Compound; Symmetry; System; Theory; Calculated bandgap [eV]; lab value
tetragonal AcZn2VN4; I-42m; (100)-oriented surface, 5.3 Å film; PBEsol; 0.6; -
orthorhombic Cd2Hg4Zn6Te9Se3; Fmm2; -; HSE06; 1.0; -
OsTlOCl4; C2/m; sheet, 1 layer; mBEEF; 0.0; -
ilmenite-type MgGeO3; R-3; (10-11)-oriented surface, 4.1 Å film; HSE06; 4.5; bulk MgGeO3 (Pbca): optical gap = 5.68 eV (polycrystal, 295 K, diffuse reflectance)